First-principles data

With N12, we obtain for the (001) surface of AgPd4 (Immm, orthorhombic) (film 6.9 angstroms in thickness) (remark: doubtful: it includes the strain energy of another functional's geometry) a surface energy of 1.75 J/m².
With BEEF-vdW, we obtain for an Au dopant on a Zn site in AlZnCa (C2/m, monoclinic) (substituted fraction x = 1/12) a density of states within about 0.4 eV of the Fermi level of 0.482 states/eV per atom.
With HSE06 hybrid DFT, we obtain for the (110) surface of Cd2OS (I-42d, tetragonal) (film 5.8 angstroms in thickness) an electron affinity of 4.04 eV.
Calculations on the (100) surface of Nb7Ti (I4/mmm, tetragonal) (film 9.2 angstroms in thickness) with HSEsol yield a work function of 4.77 eV.
Calculations on LiPoSeS (F222, orthorhombic) with HSE06 hybrid DFT yield a density of states within about 0.4 eV of the Fermi level of 0.168 states/eV per atom.
With DFT (PBEsol), we obtain for Cs2MoOBr5 (I4mm) a hole mass (harmonic mean over directions) of 2.116 m_e and a largest spin moment on one atom of 0.435 μB.
Calculations on a Rh dopant on a vanadium site in lanthanum vanadate (P2_1/c, monoclinic) (substituted fraction x = 1/4) with GW (G0W0@r2SCAN) yield a computed widest gap near the Fermi level of 2.881 eV and a computed gap between filled and empty levels of 2.881 eV. Experimentally, undoped LaVO4 (monoclinic monazite, P21/c) has a band gap of 3.4 eV (powder, 300 K, diffuse reflectance).
With HSE06 hybrid DFT, we obtain for a Pt dopant on a Ru site in a sheet of ruthenium(III) iodide (substituted fraction x = 1/8) (remark: doubtful: the cell isn't fully relaxed) a computed widest gap near the Fermi level of 0.777 eV and a computed gap between filled and empty levels of 0.176 eV.